* C₁₂H₂₁F₂NO₃S [#4]: r2SCAN+rVV10 electron effective mass mn* (density of states) 9.6 m_e, conduction band effective density of states Nc at 300 K 7.4e+20 cm^-3, ΔE to next CB 0.00 eV, mh* 35 m_e, hole DOS effective mass 17 m_e, effective density of states for holes at T = 300 K 1.7e+21 cm^-3
* In₂PtLa [#63]: r2SCAN ε2 at 3 eV excluding the intraband (Drude) term 11, ε2 at 5 eV excluding the intraband (Drude) term 8.3
* C₁₆H₁₂O [#2]: r2SCAN+rVV10 NN C–H separation 1.08 Å, minimum C–C interatomic distance 1.34 Å, NN C–O separation 1.36 Å
* Ag₄LaSr [#71]: r2SCAN heat of formation -0.27 eV per atom
* WN [Cm]: r2SCAN rigidity modulus 200 GPa, E-modulus 507 GPa, Poisson's ratio ν 0.27, density ρ 15.1 g/cm3, modulus of hydrostatic compression 360 GPa, universal anisotropy index A^U 0.13; vs lab value: WN (P-6m2): bulk modulus 383 GPa; WN (phase not stated): Young's modulus 390 GPa (single crystal), density 15940 kg/m³
* TlAg(SO4)2 [C2/m]: r2SCAN Bader volume averaged over Tl sites 15.2 Å3, Bader volume averaged over Ag sites 19.9 Å3, Bader volume averaged over S sites 3.7 Å3, Bader volume averaged over O sites 15.2 Å3
* La2Ni3AgSn4 [P-4m2]: r2SCAN ρ × λ (worst axis) 21.1 ×10⁻¹⁶ Ω m²
* Tl2MnSiSe4 [I-42m]: r2SCAN+rVV10 distance to the convex hull 0.0 meV/atom, energy of cohesion 3.62 eV per atom, density ρ 6.46 g/cm3, formation energy with SOC -0.608 eV per atom
* MgIn6Sn [P4/mmm], 119Sn Mössbauer spectrum: r2SCAN Sn Mössbauer isomer shift with respect to CaSnO₃ or SnO₂ 2.91 mm/s, Sn quadrupole splitting -0.34 mm/s, zz component of the Sn electric-field-gradient tensor in its principal axis system 4.16 ×10²¹ V/m², asymmetry parameter η of the Sn EFG tensor 0.00
* Ru₅V₆Ta [#71]: r2SCAN Ru spin moment magnitude (with SOC) 0.14 μ_B, total ms (with SOC) 2.14 μB per formula unit
* Sc₅As₂ [#15]: r2SCAN NN Sc–As separation 2.68 Å
* Ta2Zn3Al3 [Pmmm]: r2SCAN intraband plasma frequency 5.28 eV, rms band velocity at the Fermi level 7.38 ×10⁵ m/s, interconnect figure of merit ρλ 14.5 ×10⁻¹⁶ Ω m², ωp,min 5.17 eV, highest plasma frequency ωp in any direction 5.34 eV, ρ0λ along the best axis 13.0 ×10⁻¹⁶ Ω m²
* Al₃AgLa [#119]: r2SCAN real dielectric function ε1(633 nm) 2.6, dielectric loss factor ε″ at 633 nm wavelength 25
* TbPdTl [P-62m]: r2SCAN elastic tensor component C11 138 GPa, elastic tensor component C12 82.9 GPa, elastic tensor component C13 73.9 GPa, elastic tensor component C33 110 GPa, elastic tensor component C44 36.4 GPa
* AuAg₃Ca [#107]: r2SCAN average Bader charge of Ca 1.46 e, average Bader charge of Ag -0.18 e, average Bader charge of Au -0.92 e
* FeAl2(PO4)3 [P1]: r2SCAN+U rigidity modulus 24.2 GPa, E-modulus 42.2 GPa, Poisson's ratio ν -0.13, density ρ 2.44 g/cm3, modulus of hydrostatic compression 11.1 GPa, universal anisotropy index A^U 1.1
* V2NiGe [P4/mmm]: r2SCAN per-atom electron population of the occupied Ge(4p) states 3.2, centre of gravity of the occupied Ge 4p states with respect to the Fermi energy -4.05 eV
* In₂NbHf₅ [#139]: r2SCAN real dielectric function ε1(633 nm) -0.07, dielectric loss factor ε″ at 633 nm wavelength 25
* Ti5Ga2P2 [Cmce]: r2SCAN volume 15.4 Å3/atom
* VCs₂I₂Br₄ [#139]: r2SCAN+U+rVV10 Bader volume averaged over Cs sites 37.1 Å3, Bader volume averaged over V sites 9.9 Å3, Bader volume averaged over I sites 45.4 Å3, Bader volume averaged over Br sites 36.7 Å3
* Pt₁₄MnMo [#123]: r2SCAN DOS at EF with SOC 1.05 per eV per atom
* Sn₅PdCa₃ [#189]: r2SCAN Bader volume averaged over Ca sites 15.0 Å3, Bader volume averaged over Pd sites 24.0 Å3, Bader volume averaged over Sn sites 33.2 Å3
* Sr8Al3 [P-1]: r2SCAN per-atom electron population of the occupied Al(3p) states 3.7, centre of gravity of the occupied Al 3p states with respect to the Fermi energy -0.90 eV
* Fe₂MgYO₆ [#1]: r2SCAN+U distance to the convex hull 83 meV/atom, density ρ 5.05 g/cm3
* Mg₂AcH₇ [#92]: r2SCAN average Bader charge of Ac 2.00 e, average Bader charge of Mg 1.69 e, average Bader charge of H -0.77 e
* SrCa2Bi2 [P-3m1]: r2SCAN+rVV10 calculated smallest direct gap 1.48 eV, calculated band gap including spin-orbit coupling 1.09 eV
* AgIr₂Y₂ [#71]: r2SCAN real dielectric function ε1(633 nm) 0.00, dielectric loss factor ε″ at 633 nm wavelength 17
* In₂AgNaS₄ [#82]: r2SCAN+rVV10 shifted to the HSE06 gap refractive index perpendicular to the c axis at 589 nm 2.45, c-axis refractive index at 589 nm 2.43
* GeAsP [#1]: HSE06 calculated smallest direct gap 1.16 eV, calculated band gap including spin-orbit coupling 0.66 eV
* C8H6N6O5 [P-1]: r2SCAN+rVV10 elastic tensor component C11 20.9 GPa, elastic tensor component C12 6.8 GPa, elastic tensor component C13 12.2 GPa, elastic tensor component C22 36.2 GPa, elastic tensor component C23 11.7 GPa, elastic tensor component C33 15.7 GPa
* 312 MAX phase Ti₃GeC₂: r2SCAN elastic tensor component C11 377 GPa, elastic tensor component C12 97.3 GPa, elastic tensor component C13 97.8 GPa, elastic tensor component C33 351 GPa, elastic tensor component C44 139 GPa
* Nb₂K₄O₇ [#12]: r2SCAN conduction-band effective mass 0.65 m_e